Simulation summary

Mn2AsSb (P-6m2), (11-20) surface, 7.5 Å film; DFT (LDA); work function 4.8 eV
β-HfMo2O8 (C2/c), V substituting for Mo, 1 in 8; hybrid DFT (HSE06); substitution energy 0.9 eV
MgZnSn2As4 (I-4), S on the As site, 1 of 16 replaced; SevenNet-l3i5 (machine-learned potential); substitution energy -0.7 eV
Sc4Ni5Zn (110) (P4/mmm), t_film = 4.4 Å; DFT (r2SCAN); surface energy 1.3 J/m²
Ge5Si (C2), In substituting for Ge (site 4 of 6), 1 in 40; DFT (r2SCAN); lattice constant a 8.377 Å; lattice constant b 8.367 Å; lattice constant c 7.056 Å; mean distance from the doped site to its 4 nearest neighbours 2.653 Å; change in volume per atom 0.940 %
Ba3Sr3Ca8 (P-1), neutral Sr-on-Ca antisite (next to 4 Ba, 6 Ca and 2 Sr), 28-atom cell, from the pure elements; PET-OMAD-S (machine-learned potential); defect formation energy 0.0 eV
ordered Zn0.2Cd0.8Se (I-4); DFT (r2SCAN); median energy of the optical transitions 5.406 eV
Ti4Si3Ge (P2/m), neutral Si vacancy (site 3 of 3), 32-atom cell; DFT (r2SCAN); mean outward shift of the defect site's first shell of neighbours -0.015 Å; largest shift of a host atom 0.090 Å
Ru4FeIr4 (I4/mmm), (101) surface, 6.8 Å film; DFT-PBEsol; mean distance to the nearest neighbour 2.538 Å; distance between the film's outermost nuclei 5.427 Å; shortest distance between two atoms 2.506 Å
TiTaNbRh (110) (F-43m), t_film = 4.5 Å; PBEsol+DMFT; largest lasting moment of a d shell in the paramagnet 0.145 μB; largest instantaneous moment of a d shell 1.782 μB; mass enhancement of the quasiparticles 1.113
TiW5PtAl (Pmm2); DFT (r2SCAN); volume 16 Å³ per atom
Sr2Ag4GaSn3 (C222), Ba substituting for Sr, 1 in 6; hybrid DFT (HSE06); density of states within about 0.4 eV of the Fermi level 0.407 states/eV per atom
CeYRh2P2 (Pc); DFT-PBEsol; volume 18 Å³ per atom
TaMo7 (R-3m), W on the Mo site (site 2 of 4), 1 of 28 replaced; TM (remark: doubtful: it includes the strain energy of another functional's geometry); substitution energy 0.0 eV
TiS (P6_3/mmc); DFT (r2SCAN); lattice constant a 3.266 Å; lattice constant c 6.419 Å [measured: a = 3.3, c = 6.44 Å (diffraction)]
YBiV2O8 (I-4m2), H on the O site (site 2 of 2), 12.5% H doping; DFT-PBEsol; net spin moment of the cell 1 μB